Simulation summary

At the PBEsol level, PtGe2 in Pnnm shows a volume per atom of 17 Å³/atom. Experimentally, it has a volume of 17.39 Å³/atom (diffraction).
At the r2SCAN+D3(BJ) level, Hf3ZrSe8 in C2/m shows a volume per atom of 25 Å³/atom.
According to SevenNet-l3i5 (machine-learned potential), Sn₂Ni₂Cu₃Ag in #6 (under biaxial strain of +2% in the (001) plane) has a volume per atom of 15 Å³/atom.
At the r2SCAN+rVV10 level, CdPbSSe in #160 (under biaxial strain of -1.5% in the (0001) plane) shows a volume per atom of 24 Å³/atom.
At the AM05 level, In₃As₂Sb in #119 shows a volume per atom of 31 Å³/atom.
According to rigid-ion Morse (force field), SnZnMgO₄ in #74 (under biaxial strain of +0.8% in the (001) plane) has a volume per atom of 11 Å³/atom.
At the PBEsol level, GaLiTe₂ in #123 shows a volume per atom of 24 Å³/atom.
At the MACE-MPA-0 (machine-learned potential) level, AlCo in #156 shows a volume per atom of 13 Å³/atom.
According to LDA, FeSi-type RuGe (at 4 GPa) has a volume per atom of 14 Å³/atom.
According to PBE+D3(BJ), Ti₄HfSe₁₀ in #164 (at 1.5 GPa) has a volume per atom of 21 Å³/atom.
At the PET-MAD-S 1.6+D3(BJ) (machine-learned potential) level, AlGa₃TlP₅ in #160 shows a volume per atom of 21 Å³/atom.
At the PET-OMAD-S+D3(BJ) (machine-learned potential) level, Sr2ZnN2 in I4/mmm (+1% biaxial strain in the (100) plane) shows a volume per atom of 18 Å³/atom. In experiments on unstrained Sr2ZnN2 (I4/mmm), the volume is 19.24 Å³/atom (diffraction).
According to PET-OMat-S (machine-learned potential), GaInNAs in #160 has a volume per atom of 19 Å³/atom.
According to PET-OMAD-S (machine-learned potential), In₆P₅As in #6 (under biaxial strain of +1% in the (001) plane) has a volume per atom of 26 Å³/atom.
According to PET-OMat-S (machine-learned potential), Nb₂Li₁₆N₈O in #148 (under biaxial strain of +1.6% in the (0001) plane) has a volume per atom of 10 Å³/atom.
According to r2SCAN, columbite-type SnO₂ has a volume per atom of 12 Å³/atom. In experiments on SnO2 (P42/mnm), the volume is 11.91 Å³/atom (diffraction).